We ran r2SCAN meta-GGA on Rb2Sn2PSb [P3m1] and found that its mean electron effective mass is 0.35 m_e.
We ran HSE06 hybrid DFT on CrCu3 [Pm-3m] and found that its calculated band gap is 0.00 eV.
When CdPt3O6 [Cmmm] is calculated with DFT (PBEsol), the elastic Debye temperature is 377.7 K.
We ran r2SCAN meta-GGA on Al7As2Sb5 [R3m] and found that its hole mass (harmonic mean over directions) is 0.254 m_e.
We ran HSE06 hybrid DFT on HfPtCu2 [P4/mmm] and found that its volume is 15.4 Å³/atom.
We ran PET-MAD-S 1.6 (machine-learned potential) on WCu2In [P4/mmm] (remark: without LO-TO splitting) and found that its highest zone-center phonon frequency is 200 cm-1.
When Al4N3P [Cm] is calculated with r2SCAN meta-GGA, the formation energy is -1.15 eV/atom.
We ran HSE06+D3(BJ) on ordered TiPtS1.5Se2.5 [Pm] (ε_[001] = +0.75%, uniaxial) and found that its volume is 19.5 Å³/atom.
We ran DFT (PBEsol) on NaLi2AlF6 [R-3] and found that its volume is 10.6 Å³/atom.
When ordered Mg0.5Hg0.5Te [Cm] is calculated with DFT (PBEsol), the volume is 33.9 Å³/atom.
We ran HSE06 hybrid DFT on BaLaIr [P3m1] and found that its density of states within about 0.2 eV of the Fermi level is 0.435 states/eV per atom, its mean Fermi velocity is 4.602 10⁵ m/s, its shear modulus (Hill average) is 8.86 GPa, its Young's modulus (Hill average) is 23.28 GPa, its elastic constant C11 is 55.44 GPa and its elastic constant C12 is 20.28 GPa.
We ran PET-MAD-S 1.6 (machine-learned potential) on chalcopyrite ZnGeSb2 [I-42d] and found that its formation energy is -0.06 eV/atom.
When TiV4W [F-43m] is calculated with WC, the density of states within about 0.2 eV of the Fermi level is 1.550 states/eV per atom.
When white tin (tin) (ε_[001] = -1%, uniaxial) is calculated with HSE06 hybrid DFT, the density of states within about 0.2 eV of the Fermi level is 0.414 states/eV per atom, the mean Fermi velocity is 14.46 10⁵ m/s, the energy relative to the unstrained cell is 0.577 meV/atom and the uniaxial stress, positive in tension is -0.924 GPa.
When TiNb3CN3 [Pm-3m] is calculated with r2SCAN meta-GGA, the volume is 10.6 Å³/atom.
We ran DFT (PBEsol) on 211 MAX phase Ta2AlC ((10-10) biaxial strain, ε = +1.2%) and found that its lowest optical phonon at the zone centre (negative if imaginary) is 61.48 cm⁻¹.
When RhCu2Al3 [P4/mmm] is calculated with vdW-DF-C09, the calculated band gap is 0.00 eV.
When moganite (silicon dioxide) [C2/c] ((100) biaxial strain, ε = +3%) is calculated with PET-OMat-S (machine-learned potential) (remark: doubtful), the energy relative to the unstrained cell is 3.949 meV/atom and the mean in-plane stress, positive in tension is 1.539 GPa.
When V3Mo2 [R-3m] is calculated with WC, the density of states within about 0.2 eV of the Fermi level is 0.841 states/eV per atom.
When CoFe3Cu [P2/m] is calculated with r2SCAN meta-GGA, the formation energy is 0.08 eV/atom.
When CaPdTe [F-43m] is calculated with LAK, the mean electron effective mass is 0.07 m_e.
We ran HSEsol on ZrV3C4 [Pmmm] and found that its volume is 9.6 Å³/atom.
When La2RhGa [P4/mmm] is calculated with r2SCAN meta-GGA, the resistivity times mean free path, ρλ (in the basal plane) is 14.16 10⁻¹⁶ Ω m² and the resistivity times mean free path, ρλ (along c) is 10.10 10⁻¹⁶ Ω m².
When Fe3Co4Ga [P4/mmm] is calculated with PBEsol+DMFT, the calculated band gap is 0.00 eV.
When Ca3PIBr2 [P4/mmm] is calculated with HSE06 hybrid DFT, the bulk modulus is 36 GPa.
When CuPt-ordered Ga0.5Al0.5As is calculated with DFT (PBEsol), the energy relative to the P-4m2 structure is -1.29 meV/atom.
When GaAl2Sb3 [Imm2] is calculated with revM06, the calculated band gap is 2.56 eV.
When SrAg2Au [R3m] is calculated with DFT (PBEsol), the lowest optical phonon at the zone centre (negative if imaginary) is 49.99 cm⁻¹, the resistivity from phonons at 300 K (in the basal plane) is 9.588 μΩ cm, the resistivity from phonons at 300 K (along c) is 30.14 μΩ cm, the electron-phonon coupling constant λ is 0.307 and the electrons' mean free path at 300 K is 13.23 nm.
When In2Al2N3P [Cm] (ε_[001] = +1.5%, uniaxial) is calculated with PET-OMat-S+D3(BJ) (machine-learned potential), the energy relative to the unstrained cell is 1.586 meV/atom and the uniaxial stress, positive in tension is 2.318 GPa.
When ordered In0.6Ga0.4As [R3m] ((0001) biaxial strain, ε = -1.5%) is calculated with SevenNet-l3i5 (machine-learned potential) (remark: without LO-TO splitting), the highest zone-center phonon frequency is 226 cm-1. In experiments on unstrained In0.6Ga0.4As (alloy, F-43m), the highest zone-centre phonon is 255 cm⁻¹ (far-infrared reflectivity).
When AgLiMgO2 [C2/m] is calculated with DFT (PBEsol), the volume is 10.9 Å³/atom.
When NbNi2 [Cmcm] ((001) biaxial strain, ε = -0.8%) is calculated with HSE06 hybrid DFT (remark: doubtful), the lowest optical phonon at the zone centre (negative if imaginary) is 42.45 cm⁻¹.